orthorhombic CdGa4Sb4Se (Imm2) | r²SCAN+rVV10 | bulk elastic modulus: 54 GPa
tetragonal PrPd4Ag (P4/mmm) | DFT (r2SCAN) | bulk elastic modulus: 126 GPa
tetragonal HfZrTi2Sb2 (I4mm) | DFT (r2SCAN) | bulk elastic modulus: 120 GPa
trigonal BaMg2Sb2 (P-3m1) | r²SCAN+U | bulk elastic modulus: 40 GPa
rhombohedral Sc5SiTe4 (R-3m) | r²SCAN+rVV10 | bulk elastic modulus: 72 GPa
tetragonal SmNi4As2 (P4_2/mnm) | DFT (r2SCAN) | bulk elastic modulus: 156 GPa
cubic TaFe4Ir (F-43m) | DFT (r2SCAN) | bulk elastic modulus: 208 GPa
V12AuGa3 (Pmmm) | DFT (r2SCAN) | bulk elastic modulus: 139 GPa
rhombohedral KIrS2 (R-3m) | r²SCAN+rVV10 | bulk elastic modulus: 81 GPa
monoclinic SrCoF5 (P2_1/c) | r²SCAN+U | bulk elastic modulus: 64 GPa
monoclinic Ag3HgI3 (C2/m) | r²SCAN+rVV10 | bulk elastic modulus: 11 GPa
monoclinic Y2Ti2O7 (P2_1/c) | DFT (r2SCAN) | bulk elastic modulus: 110 GPa [lab value: Y2Ti2O7 (Fd-3m): bulk modulus = 170.7 GPa (single crystal, resonant ultrasound spectroscopy)]
trigonal K2SnAs2S6 (P-3) | r²SCAN+rVV10 | bulk elastic modulus: 35 GPa
monoclinic Ni3TeSe (P2_1/m) | r²SCAN+rVV10 | bulk elastic modulus: 95 GPa
Ca2Ga2O5 (Ima2) | DFT (r2SCAN) | bulk elastic modulus: 145 GPa
monoclinic Cd2ZrO4 (C2/m) | DFT (r2SCAN) | bulk elastic modulus: 88 GPa
tetragonal Zr2CoAl8 (P4/mmm) | DFT (r2SCAN) | bulk elastic modulus: 117 GPa
trigonal Ba5Co5O14 (P-3m1) | DFT (r2SCAN) | bulk elastic modulus: 115 GPa
Zr2Nb2C3 (C2/m) | DFT (r2SCAN) | bulk elastic modulus: 206 GPa
cubic Ti3Zn2O (P4_132) | DFT (r2SCAN) | bulk elastic modulus: 150 GPa
Ti6Ga2O (Fm-3m) | DFT (r2SCAN) | bulk elastic modulus: 146 GPa
tetragonal Ca2ScPt7As3 (I-4m2) | DFT (r2SCAN) | bulk elastic modulus: 143 GPa
monoclinic Bi4Sb3Te (Pm) | r²SCAN+rVV10 | bulk elastic modulus: 39 GPa
hexagonal ScPdGe (P-62m) | r²SCAN+rVV10 | bulk elastic modulus: 136 GPa
rhombohedral Hf3Co8Zn (R3m) | DFT (r2SCAN) | bulk elastic modulus: 175 GPa
Cr3S4-type FeTi2S4 (C2/m) | DFT (r2SCAN) | bulk elastic modulus: 72 GPa
cubic FeSi (Pm-3m) | DFT (r2SCAN) | bulk elastic modulus: 273 GPa [lab value: bulk modulus = 225 GPa (powder, experimental equation of state to 67 GPa)]
tetragonal Ca2ScNi7P3 (I-4m2) | DFT (r2SCAN) | bulk elastic modulus: 135 GPa
monoclinic Sb2Se3 (P2_1/c) | r²SCAN+rVV10 | bulk elastic modulus: 20 GPa [lab value: Sb2Se3 (Pnma): bulk modulus = 30 GPa (powder, pressure-volume equation of state)]
orthorhombic TiAsTe (Immm) | r²SCAN+rVV10 | bulk elastic modulus: 92 GPa
cubic Sc3MgRu4 (Im-3m) | DFT (r2SCAN) | bulk elastic modulus: 146 GPa
orthorhombic Y3O4Br (Cmcm) | DFT (r2SCAN) | bulk elastic modulus: 112 GPa